First-principles data

At the DFT (r2SCAN) level, KIrF6 (space group R-3m) shows a largest spin moment on one atom of 1.318 μB.
At the hybrid DFT (HSE06) level, orthorhombic CaNiF5 (space group Immm) shows a largest spin moment on one atom of 0.833 μB.
At the DFT-LDA level, tetragonal Mn2GeSe4 (space group I-42m) (under uniaxial strain of -2.4% in the [001] direction) shows a largest spin moment on one atom of 3.703 μB, a magnetocrystalline anisotropy (positive for an easy axis) of -0.121 meV/atom, a magnetocrystalline anisotropy per volume (positive for an easy axis) of -0.809 MJ/m³ and an orbital moment of the most magnetic element of 0.024 μB.
At the DFT-LDA level, KFeO6Cl (space group P312) (at 5 GPa) shows a largest spin moment on one atom of 1.557 μB.
When unstrained NiMoO4 (C2/m) is measured, the ordered moment is 1.45 μB (for Ni, 1.5 K, neutron powder diffraction). According to DFT (PBEsol), wolframite-type NiMoO4 (under uniaxial strain of +1.6% in the [010] direction) has a largest spin moment on one atom of 1.463 μB, an energy relative to the unstrained cell of 1.303 meV/atom and a uniaxial stress, positive in tension of 2.697 GPa.
At the hybrid DFT (HSE06) level, cubic Cr4SnS8 (space group F-43m) (↑↑↓↓ spin order) shows a largest spin moment on one atom of 2.911 μB.
At the DFT-LDA level, cubic FeSi (space group F-43m) shows a largest spin moment on one atom of 0.000 μB.
According to DFT (PBEsol), monoclinic MnSbS2Br (space group C2/m) (ε_biax = -2% in the (001) plane) has a largest spin moment on one atom of 4.305 μB, an energy relative to the unstrained cell of 5.598 meV/atom and a mean in-plane stress, positive in tension of -2.037 GPa.
At the mBEEF level, tetragonal Ba2SrRuS6 (space group I4/m) shows a largest spin moment on one atom of 0.000 μB.
According to DFT (r2SCAN), rhombohedral KErO2 (space group R-3m) has a largest spin moment on one atom of 2.922 μB.
At the DFT (PBEsol) level, Cd2Mn2SSe3 (space group P1) shows a largest spin moment on one atom of 4.128 μB.
Measurements on LiCrTe2 (P-3m1) find an ordered moment of 3.09 μB (for Cr, 1.8 K, neutron powder diffraction). At the DFT (r2SCAN) level, LiCrTe2 (space group P-3m1) (spins parallel) shows a largest spin moment on one atom of 3.036 μB.
According to DFT (r2SCAN), tetragonal Hf2ZrMoO8 (space group P-42m) has a largest spin moment on one atom of 1.671 μB.
At the DD-r²SCANH level, rhombohedral Na2ZnMnCl6 (space group R3) shows a largest spin moment on one atom of 4.601 μB.
At the r²SCANh level, Cu2NiO2 (space group C2/c) (spins up-up-down-down) shows a largest spin moment on one atom of 1.618 μB.
At the MS0 level, rhombohedral MnCr2TiSe6 (space group R3) shows a largest spin moment on one atom of 4.241 μB.